r2SCAN run on InGa2N3 (P63mc) finished: lattice parameter a = 3.303 Å, length of lattice vector c = 16.25 Å, ρ = 6.410 g/cm3, avg. NN distance r_NN = 1.974 Å, shortest Ga–neighbor distance in the first coordination shell = 1.926 Å, first-shell Ga bond distance (max.) = 2.002 Å
PBEsol run on Ge2ZrTiO6 (Pmm2), at 3 GPa finished: lattice parameter a = 3.833 Å, b-axis lattice constant = 7.610 Å, length of lattice vector c = 4.320 Å, ρ = 5.012 g/cm3, avg. NN distance r_NN = 1.940 Å, shortest Ti–neighbor distance in the first coordination shell = 1.714 Å
r2SCAN run on cadmium sulfide (CdS) (P3m1) finished: lattice parameter a = 4.162 Å, length of lattice vector c = 33.95 Å, ρ = 4.712 g/cm3, avg. NN distance r_NN = 2.547 Å, shortest S–neighbor distance in the first coordination shell = 2.546 Å, first-shell S bond distance (max.) = 2.549 Å; vs observed: CdS (phase not stated): density = 4.82 g/cm³ (single crystal, hexagonal, class 6mm)
PBE+U run on CoCuO8W2 (C2/c) finished: lattice parameter a = 9.388 Å, b-axis lattice constant = 11.66 Å, length of lattice vector c = 5.021 Å, conventional unit-cell parameter β = 92.50 °
LDA run on N3NbTi2 (C2/m) finished: lattice parameter a = 15.66 Å, b-axis lattice constant = 2.990 Å, length of lattice vector c = 5.173 Å, ρ = 6.701 g/cm3, avg. NN distance r_NN = 2.103 Å
PBEsol run on AgHf2 (I4/mmm) finished: lattice parameter a = 3.178 Å, length of lattice vector c = 11.78 Å, ρ = 12.98 g/cm3, avg. NN distance r_NN = 2.966 Å, shortest Ag–neighbor distance in the first coordination shell = 2.966 Å, first-shell Ag bond distance (max.) = 3.178 Å
PBEsol run on hexagonal tungsten carbide finished: lattice parameter a = 2.901 Å, length of lattice vector c = 2.831 Å, ρ = 15.76 g/cm3, avg. NN distance r_NN = 2.193 Å; vs observed: a = 2.906, c = 2.839 Å (α, hexagonal), density = 15.7 g/cm³ (pore-free)
PBEsol run on InGaSb2 (P3m1), -2% biaxial strain in the (0001) plane finished: lattice parameter a = 4.355 Å, length of lattice vector c = 7.411 Å, ρ = 5.840 g/cm3, avg. NN distance r_NN = 2.673 Å, shortest In–neighbor distance in the first coordination shell = 2.743 Å, first-shell In bond distance (max.) = 2.804 Å
PBE run on BaO6SnSrTi (Pmmm) finished: lattice parameter a = 4.075 Å, b-axis lattice constant = 5.730 Å, length of lattice vector c = 5.750 Å, ρ = 6.030 g/cm3, avg. NN distance r_NN = 2.171 Å, shortest O–neighbor distance in the first coordination shell = 1.976 Å
PBE run on Al3In2N8Sc3 (Cm), +1.5% (010) biaxial strain finished: lattice parameter a = 9.959 Å, b-axis lattice constant = 4.423 Å, length of lattice vector c = 9.005 Å, ρ = 5.235 g/cm3, avg. NN distance r_NN = 2.107 Å, shortest In–neighbor distance in the first coordination shell = 2.220 Å
PBEsol run on Ni4ZnZr (F-43m) finished: lattice parameter a = 6.683 Å, ρ = 8.708 g/cm3, avg. NN distance r_NN = 2.488 Å, shortest Ni–neighbor distance in the first coordination shell = 2.347 Å, first-shell Ni bond distance (max.) = 2.379 Å; vs observed: a = 6.792 Å (powder, X-ray diffraction)
rVV10 run on AlB3N4 (Imm2) finished: lattice parameter a = 2.652 Å, b-axis lattice constant = 13.17 Å, length of lattice vector c = 4.723 Å, ρ = 2.323 g/cm3, avg. NN distance r_NN = 1.506 Å
PBE run on YCrO3 (Pnma), spins ferromagnetic finished: lattice parameter a = 5.582 Å, b-axis lattice constant = 7.592 Å, length of lattice vector c = 5.267 Å, ρ = 5.621 g/cm3, avg. NN distance r_NN = 2.048 Å; vs observed: YCrO3 (orthorhombically distorted perovskite, Pnma): a = 5.243, b = 5.524, c = 7.536 Å (single crystal, Pbnm setting, X-ray diffraction, on the paper's own axes); YCrO3 (perovskite, Pnma): density = 5.746 g/cm³ (from unit-cell volume)
PBEsol run on tetragonal perovskite SRO (I4/mcm), +1.5% (001) biaxial strain finished: lattice parameter a = 5.571 Å, length of lattice vector c = 7.805 Å, ρ = 6.490 g/cm3, avg. NN distance r_NN = 2.089 Å, shortest Ru–neighbor distance in the first coordination shell = 1.951 Å, first-shell Ru bond distance (max.) = 1.998 Å; vs observed: unstrained SrRuO3 (orthorhombic, Pnma): density = 6.484 g/cm³
PBE run on CuAu-ordered InGaP2 (P-4m2), -1.5% biaxial strain in the (001) plane finished: lattice parameter a = 3.980 Å, length of lattice vector c = 5.846 Å, ρ = 4.420 g/cm3, avg. NN distance r_NN = 2.435 Å, shortest Ga–neighbor distance in the first coordination shell = 2.399 Å, first-shell Ga bond distance (max.) = 2.399 Å
PBE run on molybdenum ditelluride (MoTe2), 2D slab, uniaxial strain of -1% in the sheet plane, transverse to the shortest primitive vector finished: lattice parameter a = 3.502 Å, b-axis lattice constant = 6.297 Å, avg. NN distance r_NN = 2.756 Å, separation of the outermost nuclei along the surface normal = 4.172 Å, shortest Mo–neighbor distance in the first coordination shell = 2.718 Å, first-shell Mo bond distance (max.) = 2.866 Å
PBE run on yttrium oxide (Y2O3) (R-3c), -0.8% (11-20) biaxial strain finished: lattice parameter a = 5.779 Å, length of lattice vector c = 15.07 Å, ρ = 5.127 g/cm3, avg. NN distance r_NN = 2.235 Å, shortest O–neighbor distance in the first coordination shell = 2.235 Å, first-shell O bond distance (max.) = 2.364 Å; vs observed: unstrained Y2O3 (bixbyite, Ia-3): density = 5.06 g/cm³ (single crystal)
PBE run on Li9Sn4 (P6_3/mmc), +0.8% (0001) biaxial strain finished: lattice parameter a = 4.783 Å, length of lattice vector c = 25.62 Å, ρ = 3.516 g/cm3, avg. NN distance r_NN = 2.816 Å, shortest Sn–neighbor distance in the first coordination shell = 2.692 Å, first-shell Sn bond distance (max.) = 3.369 Å
PBEsol run on Se5TaV (I4mm), at 4 GPa finished: lattice parameter a = 6.585 Å, length of lattice vector c = 10.61 Å, ρ = 4.526 g/cm3, avg. NN distance r_NN = 2.276 Å, shortest V–neighbor distance in the first coordination shell = 2.201 Å, first-shell V bond distance (max.) = 2.307 Å
PBE run on B2NAs (P-4m2), -1.5% uniaxial strain along [001] finished: lattice parameter a = 3.008 Å, length of lattice vector c = 4.241 Å, ρ = 4.784 g/cm3, avg. NN distance r_NN = 1.784 Å, shortest N–neighbor distance in the first coordination shell = 1.718 Å, first-shell N bond distance (max.) = 1.718 Å
rev-vdW-DF2 run on Ge2As2Te5 (P-3m1), +1.5% uniaxial strain along [11-20] finished: lattice parameter a = 4.157 Å, length of lattice vector c = 16.57 Å, ρ = 6.198 g/cm3, avg. NN distance r_NN = 2.914 Å, shortest Ge–neighbor distance in the first coordination shell = 2.957 Å, first-shell Ge bond distance (max.) = 2.993 Å; vs observed: unstrained Ge2As2Te5 (trigonal, P-3m1): a = 4.084, c = 17.01 Å, density = 6.3 g/cm³ (X-ray density)
PBEsol run on Li4Na2HgPb (P4/mmm) finished: lattice parameter a = 4.971 Å, length of lattice vector c = 6.686 Å, ρ = 4.839 g/cm3, avg. NN distance r_NN = 2.986 Å, shortest Pb–neighbor distance in the first coordination shell = 2.976 Å, first-shell Pb bond distance (max.) = 3.515 Å
PBE run on Mn2NbP12 (C2/c) finished: lattice parameter a = 16.11 Å, b-axis lattice constant = 5.790 Å, length of lattice vector c = 10.69 Å, conventional unit-cell parameter β = 115.7 °
r2SCAN run on calcite-type InBO3 (R-3c) finished: lattice parameter a = 4.841 Å, length of lattice vector c = 15.51 Å, ρ = 5.495 g/cm3, avg. NN distance r_NN = 1.535 Å; vs observed: a = 4.823, c = 15.456 Å (calcite type)
PBEsol run on orthorhombic NiGe (Pnma) finished: lattice parameter a = 5.321 Å, b-axis lattice constant = 3.439 Å, length of lattice vector c = 5.736 Å, ρ = 8.310 g/cm3, avg. NN distance r_NN = 2.324 Å, minimum nearest-neighbour distance for Ni = 2.324 Å; vs observed: a = 5.4, b = 3.45, c = 5.85 Å (powder, X-ray diffraction, on the paper's own axes)
rev-vdW-DF2 run on ordered Sn0.25Ge0.75Se (Pm) finished: lattice parameter a = 4.442 Å, b-axis lattice constant = 3.953 Å, length of lattice vector c = 11.12 Å, ρ = 5.549 g/cm3, avg. NN distance r_NN = 2.618 Å
PBEsol run on rhodium dioxide (RhO2) (P4_2/mnm), uniaxially strained by +0.75% along [110] finished: lattice parameter a = 4.481 Å, length of lattice vector c = 3.072 Å, ρ = 7.263 g/cm3, avg. NN distance r_NN = 1.944 Å, shortest O–neighbor distance in the first coordination shell = 1.937 Å, first-shell O bond distance (max.) = 1.968 Å; vs observed: unstrained RhO2 (P42/mnm): a = 4.486, c = 3.088 Å (powder); unstrained RhO2 (tetragonal, P42/mnm): density = 7.2 g/cm³ (298 K)
PBE run on ordered HgSe0.4Te0.6 (C2), -1.5% (001) biaxial strain finished: lattice parameter a = 14.31 Å, b-axis lattice constant = 6.415 Å, length of lattice vector c = 10.21 Å, ρ = 7.552 g/cm3, avg. NN distance r_NN = 2.759 Å, shortest Hg–neighbor distance in the first coordination shell = 2.711 Å
PBE run on B2Mn5Ta3 (P4/mbm) finished: lattice parameter a = 8.815 Å, length of lattice vector c = 3.046 Å
PBE+D3(BJ) run on NbS2Te2W (P3m1), uniaxially strained by +2.4% along [1-100] finished: lattice parameter a = 3.444 Å, length of lattice vector c = 12.80 Å, ρ = 7.635 g/cm3, avg. NN distance r_NN = 2.543 Å, shortest W–neighbor distance in the first coordination shell = 2.438 Å, first-shell W bond distance (max.) = 2.741 Å
r2SCAN run on InLiO (C2/m), at 4 GPa finished: lattice parameter a = 6.196 Å, b-axis lattice constant = 7.057 Å, length of lattice vector c = 8.426 Å, ρ = 4.969 g/cm3, avg. NN distance r_NN = 1.970 Å, shortest In–neighbor distance in the first coordination shell = 2.048 Å
PBEsol run on Al2Mn6Pt (P-62m), at 5 GPa (remark: doubtful) finished: lattice parameter a = 6.867 Å, length of lattice vector c = 2.537 Å, ρ = 9.276 g/cm3, avg. NN distance r_NN = 2.406 Å, shortest Pt–neighbor distance in the first coordination shell = 2.444 Å, first-shell Pt bond distance (max.) = 2.537 Å